DFT results

1. ordered W<sub>0.75</sub>Mo<sub>0.25</sub>O<sub>3</sub> (space group P4mm, tetragonal), point defect V<sub>W</sub> (q = 0) (site 2 of 3), 32-atom host supercell: WC calculated max. energy gap near E<sub>F</sub> 0.491 eV, calculated E<sub>LUMO</sub> − E<sub>HOMO</sub> 0.000 eV
2. Mg<sub>2</sub>Zn<sub>2</sub>SiGeS<sub>8</sub> (space group C2/m, monoclinic): r²SCAN calculated max. energy gap near E<sub>F</sub> 0.265 eV, calculated E<sub>LUMO</sub> − E<sub>HOMO</sub> 0.265 eV
3. SrAl<sub>4</sub>O<sub>7</sub> (space group C2/c, monoclinic), point defect V<sub>Al</sub> (q = 0) (site 2 of 2), 24-atom host supercell: r²SCAN calculated max. energy gap near E<sub>F</sub> 3.384 eV, calculated E<sub>LUMO</sub> − E<sub>HOMO</sub> 0.470 eV; vs measured: SrAl4O7 (C2/c): optical gap = 5.11 eV (powder, doped with 15% Dy3+, combustion synthesis, UV absorption)
4. NaCl-type KI, point defect I<sub>i</sub> (q = 0), 32-atom host supercell: DFT-LDA calculated max. energy gap near E<sub>F</sub> 3.194 eV, calculated E<sub>LUMO</sub> − E<sub>HOMO</sub> 0.000 eV; vs measured: undoped KI (rock salt, Fm-3m): band gap = 6.34 eV (mostly low-temperature values)
5. pyrite-type RuS<sub>2</sub>, point defect Se<sub>S</sub>, 1 of 16 replaced: r²SCAN calculated max. energy gap near E<sub>F</sub> 0.844 eV, calculated E<sub>LUMO</sub> − E<sub>HOMO</sub> 0.844 eV; vs measured: undoped RuS2 (Pa-3): band gap = 1.3 eV (single crystal, optical)
6. InAlPAs (space group Pmm2, orthorhombic): GGA-PBEsol calculated max. energy gap near E<sub>F</sub> 1.044 eV, calculated E<sub>LUMO</sub> − E<sub>HOMO</sub> 1.044 eV
7. NiPtF<sub>6</sub> (space group R-3, rhombohedral): DFT-LDA calculated max. energy gap near E<sub>F</sub> 0.776 eV, calculated E<sub>LUMO</sub> − E<sub>HOMO</sub> 0.776 eV
8. NbMoReS<sub>6</sub>, sheet: HSE calculated max. energy gap near E<sub>F</sub> 1.607 eV, calculated E<sub>LUMO</sub> − E<sub>HOMO</sub> 1.607 eV
9. pyrargyrite Ag<sub>3</sub>SbS<sub>3</sub> (space group R3c, rhombohedral), point defect Pb<sub>Sb</sub>, 1 of 4 replaced: vdW-DF-cx calculated max. energy gap near E<sub>F</sub> 0.253 eV, calculated E<sub>LUMO</sub> − E<sub>HOMO</sub> 0.000 eV; vs measured: undoped Ag3SbS3 (pyrargyrite, R3c): band gap = 1.8 eV
10. α-quartz BeF2 (space group P3121): PBE0@PBE calculated max. energy gap near E<sub>F</sub> 11.72 eV, calculated E<sub>LUMO</sub> − E<sub>HOMO</sub> 11.72 eV
11. cristobalite-like BPO<sub>4</sub>, point defect V<sub>O</sub> (q = 0), 30-atom host supercell: HSE calculated max. energy gap near E<sub>F</sub> 8.229 eV, calculated E<sub>LUMO</sub> − E<sub>HOMO</sub> 8.229 eV
12. Cd<sub>6</sub>S<sub>5</sub>Se (space group P3m1, trigonal), point defect Se<sub>S</sub> (q = 0) (site 5 of 5), 36-atom host supercell: PBE0@PBE calculated max. energy gap near E<sub>F</sub> 2.381 eV, calculated E<sub>LUMO</sub> − E<sub>HOMO</sub> 2.381 eV
13. ordered K<sub>2</sub>Se<sub>0.5</sub>Te<sub>0.5</sub> (space group R-3m, rhombohedral): DFT-LDA calculated max. energy gap near E<sub>F</sub> 1.850 eV, calculated E<sub>LUMO</sub> − E<sub>HOMO</sub> 1.850 eV
14. Mg<sub>2</sub>CdZnO<sub>4</sub> (space group Amm2, orthorhombic), point defect Bi<sub>Cd</sub>, 1 of 4 replaced: GGA-PBE calculated max. energy gap near E<sub>F</sub> 1.724 eV, calculated E<sub>LUMO</sub> − E<sub>HOMO</sub> 0.000 eV
15. HfSSe (space group P3m1, trigonal): HSE06@PBE calculated max. energy gap near E<sub>F</sub> 1.518 eV, calculated E<sub>LUMO</sub> − E<sub>HOMO</sub> 1.518 eV
16. GeSi3O8 (space group P2/m): AM05 calculated max. energy gap near E<sub>F</sub> 3.802 eV, calculated E<sub>LUMO</sub> − E<sub>HOMO</sub> 3.802 eV